Calculated properties

formula & symmetry & case & functional & remark & mean electron mass [m_e] & measured \\
\hline
C4H3OsO4P & Cc, monoclinic & - & DFT (PBEsol) & doubtful & 3.93 & - \\
macedonite (lead titanate) & - & [110]–[001] shear strain: +1.5% & TASK & doubtful: the result may have an error that comes from the set-up or the analysis & 1.10 & - \\
C2CaO6Sn & R-3, rhombohedral & +3% (0001) biaxial strain, out-of-plane dimension fixed & DFT-LDA & - & 1.15 & - \\
bismuth sulfide (Bi2S3) & P31c, trigonal & under biaxial strain of -0.8% in the (0001) plane & DFT (PBEsol) & - & 0.21 & Bi2S3 (Pnma): electron mass 0.76 m_e (polycrystal, 3.4e+19 carriers per cm³, 295 K) \\
Li8O8SiSn & Amm2, orthorhombic & - & LDA+U & - & 0.67 & - \\
C24H16S2 & P21/c, monoclinic & at p = 0.5 GPa & SCC-DFTB+LJ (tight binding) & doubtful & 5.68 & - \\
Cd5SeTe4 & I-4, tetragonal & [110]–[001] shear strain: +2.25% & r2SCAN meta-GGA & - & 0.09 & - \\
Ge2Pt3SiTi3 & Imm2, orthorhombic & under biaxial strain of +0.8% in the (001) plane & r2SCAN meta-GGA & doubtful & 0.56 & - \\
AgAlGa4Se8 & P-42m, tetragonal & - & HSE03 & - & 0.17 & - \\
CrSCl & Pmmn & - & rev-vdW-DF2 & - & 0.39 & - \\
C16H8F4I2N2O2 & P-1, triclinic & - & HSE03+SOC & - & 1.67 & - \\
SeSn2Te & Pmn21, orthorhombic & - & r2SCAN+rVV10 & - & 0.22 & - \\
LuGaH4F2 & I4/mmm & - & EV93 & doubtful & 0.43 & - \\
Al2La3O9Y & P3m1, trigonal & - & HSE06 hybrid DFT & - & 0.58 & - \\
NaO6SbSc2 & R3, rhombohedral & - & DFT (PBEsol) & - & 0.64 & - \\
GaAl4BP6 & Cm & +3% uniaxial strain along [010], other dimensions held & DFT (PBEsol) & - & 0.38 & - \\
carbon dioxide (CO2) & P42/mnm, tetragonal & at p = 4 GPa & HSE06+D3 & doubtful: two programs disagree under rVV10 & 0.81 & - \\
NaGaCr2O8 & C2/m & - & r2SCAN meta-GGA & - & 2.42 & - \\
Hf2ZrTiO8 & P-42m & +1% biaxial strain in the (001) plane, other dimensions held & DFT (PBEsol) & doubtful & 2.62 & - \\
aluminum telluride (Al2Te3) & Imm2, orthorhombic & - & HSE06 hybrid DFT & doubtful & 0.38 & - \\
CH3Cl & P21/c, monoclinic & at p = 4 GPa & r2SCAN+D3(BJ) & - & 1.22 & - \\
normal spinel magnesium aluminate & - & under biaxial strain of -1% in the (110) plane & HSE06 hybrid DFT & - & 0.39 & - \\
Al5AsGaP5 & P3m1, trigonal & - & HSE06 hybrid DFT & - & 0.32 & - \\
AlInN5Sc3 & R3m, rhombohedral & - & MS2 & - & 0.48 & - \\